When 2H-copper indium oxide (+3.6% (0001) biaxial strain) is calculated with GW (G0W0@PBE), the calculated Eg (direct) is 1.469 eV.

When MgGeO2 [P4mm, #99] is calculated with GLLB-SC, the calculated Eg (direct) is 3.676 eV.

When ordered AlP0.5As0.5 [R3m, #160] is calculated with LAK, the calculated Eg (direct) is 2.991 eV.

When TiZrHf2S8 [P2/m, #10] is calculated with PBE+D3(BJ), the calculated Eg (direct) is 0.490 eV.

When SnGeSi2O8 [Pm, #6] (-0.75% (100) biaxial strain) is calculated with HSE06@PBE, the calculated Eg (direct) is 4.417 eV.

When alpha-silicon nitride [P31c, #159] (biaxially strained by -2.4% in the (0001) plane, cell otherwise fixed) is calculated with PBE0@PBE, the calculated Eg (direct) is 7.229 eV. When unstrained Si3N4 (P31c) is measured, the optical gap is 5.6 eV (powder, diffuse reflectance edge).

We ran DFT (PBE) on Si2GeO6 [C2, #5] (+1.5% (001) biaxial strain) and found that its calculated Eg (direct) is 4.679 eV.

When cadmium selenide (CdSe) [F-43m, #216] (at the lattice parameters of CdS) is calculated with HSE06@PBE, the calculated Eg (direct) is 1.710 eV. In experiments on unstrained CdSe (zincblende, F-43m), the band gap is 1.7 eV (300 K).